According to r²SCAN+D3(BJ), C28H26Sn2 (P-1) has a V/N of 10.3 Å^3/atom.
According to DFT (LDA), C5H3BrN2O2 (P1) (at 4 GPa) has a V/N of 9.3 Å^3/atom.
At the DFT (LDA) level, WNi8 (I4/mmm) shows a V/N of 10.6 Å^3/atom.
According to DFT (PBEsol), Zr3Pd2Si4 (C2/m) has a V/N of 16.3 Å^3/atom.
According to DFT (r2SCAN), UNi2In (Fm-3m) (+3.6% biaxial strain in the (001) plane) has a V/N of 17.3 Å^3/atom.
According to hybrid DFT (HSE06), K2BaIrO4 (I-4m2) has a V/N of 17.8 Å^3/atom.
At the DFT (r2SCAN) level, AuCu4Mg3Zn (Fmm2) shows a V/N of 14.7 Å^3/atom.
According to PET-OMat-S (machine-learned potential), barium titanium ruthenium oxide (Ba2TiRuO6) (I4/mmm) has a V/N of 13.2 Å^3/atom.
At the r²SCAN+D3(BJ) level, platinum niobium selenide (PtNb2Se6) (C2/m) shows a V/N of 22.0 Å^3/atom.
According to GFN1-xTB (tight binding), NiCu6 (R-3m) has a V/N of 13.7 Å^3/atom.
At the DFT (PBEsol) level, zirconium ditelluride (ZrTe2) (I-42d) shows a V/N of 36.7 Å^3/atom.
According to DFT (r2SCAN), hexagonal nickel selenide (P6_3/mmc) has a V/N of 15.2 Å^3/atom. Experimentally, it has a volume of 15.51 Å³/atom (diffraction).